First-principles data

Calculations on half-Heusler SnIrNb (+1.6% biaxial strain in the (001) plane) with DFT-r2SCAN yield a computed direct gap Eg,dir of 1.217 eV.
Calculations on rhombohedral InZr2N (R3m, No. 160) with DFT-r2SCAN yield a mean atomic volume of 17.5 Å³ per atom.
Calculations on tetragonal Cs2PoBrCl5 (I4mm, No. 107) (+3% biaxial strain in the (100) plane) with DFT-HSE06 yield a computed direct gap Eg,dir of 4.162 eV.
Calculations on tetragonal Mg2SrH6 (P4/mmm, No. 123) (at 8 GPa) with MS2 yield a computed band gap of 3.26 eV.
With MACE-MPA-0+D3(BJ) (machine-learned potential), we obtain for monoclinic Zn5CdSSe5 (Pm, No. 6) (remark: without LO-TO splitting) a highest phonon wavenumber at q = 0 (without LO–TO splitting) of 297 cm-1.
With DFT-r2SCAN, we obtain for monoclinic Cu2Te2S (C2/m, No. 12) a lowest optical-branch frequency at the BZ center (negative for an imaginary mode) of 43.66 cm-1.
Calculations on orthorhombic RuNiSrGe2 (F222, No. 22) with rSCAN yield a density of electronic states g(E) within roughly 0.4 eV on either side of the Fermi level of 0.398 states/eV per atom.
With OFR2, we obtain for Y3O4I (P4/mmm) a computed direct gap Eg,dir of 1.774 eV.
With DFT-PBEsol, we obtain for monoclinic HgZnPt2Hf2 (C2/m, No. 12) a ΔHf of -0.76 eV per atom.
Calculations on hexagonal Ga2CuAuO4 (P-6m2, No. 187) (at 4 GPa) with r2SCAN+D4 yield a computed direct gap Eg,dir of 1.964 eV.
Calculations on tetragonal Pd3IrSc4 (P4/mmm, No. 123) with DFT (LDA) (remark: doubtful) yield a density of electronic states g(E) within roughly 0.2 eV on either side of the Fermi level of 0.578 states/eV per atom.
Calculations on KTlCl4 (I41/a) with PBEsol+D3(BJ) yield a mean atomic volume of 28.1 Å³ per atom. Experimentally, it has a volume of 30.33 Å³/atom (diffraction).
Calculations on monoclinic Sn2AlAg3Sr6 (C2, No. 5) with r2SCAN+D3(BJ)-ATM yield a mean atomic volume of 32.6 Å³ per atom.
Calculations on Mg2Pb2SeTe3 (P-4m2) with PET-OMat-S (machine-learned potential) yield a ΔHf of -0.59 eV per atom.
With DFT-HSE06, we obtain for rhombohedral GaTi2N (R-3m, No. 166) a ΔHf of -1.25 eV per atom.
With optB88-vdW, we obtain for Mg3Sc4Cu (P4/mmm) (remark: doubtful: it includes the strain energy of another functional's geometry) a ΔHf of -0.09 eV per atom.
Calculations on monoclinic Al5P2As3 (Cm, No. 8) with PET-OMAD-S (machine-learned potential) (remark: without LO-TO splitting) yield a highest phonon wavenumber at q = 0 (without LO–TO splitting) of 420 cm-1.
Calculations on trigonal YSc3O6 (P3m1, No. 156) with DFT-PBEsol yield a lowest optical-branch frequency at the BZ center (negative for an imaginary mode) of 95.29 cm-1.
Calculations on orthorhombic VMg3O4 (Cmmm, No. 65) with DFT-PBEsol (remark: not the ground state) yield a longitudinal sound velocity vl (polycrystalline) of 8.331 km s⁻¹, a polycrystalline transverse sound velocity of 5.012 km s⁻¹ and an elastic-constant Debye temperature TD of 779.5 K.
Calculations on rhombohedral NaSr2O2Br (R-3m, No. 166) with DFT-r2SCAN yield a mean atomic volume of 23.7 Å³ per atom.
With PET-OMAD-S (machine-learned potential), we obtain for tetragonal cuprous aluminum tetrachloride (I-4, No. 82) a ΔHf of -1.19 eV per atom.
With r2SCAN+D3(BJ), we obtain for 2H-WSe2 (P63/mmc) a computed direct gap Eg,dir of 1.613 eV. As measured, it has a smallest direct gap of 1.62 eV (300 K, piezoreflectance).
Calculations on trigonal Al3GaAsSb3 (P3m1, No. 156) with DFT-HSE06 (remark: doubtful: the gap is so narrow that the bands may be inverted) yield an effective mass of electrons of 0.07 m₀.
With DFT-r2SCAN, we obtain for SnGe2STe2 (P3m1) (at 1 GPa) a mean atomic volume of 26.5 Å³ per atom.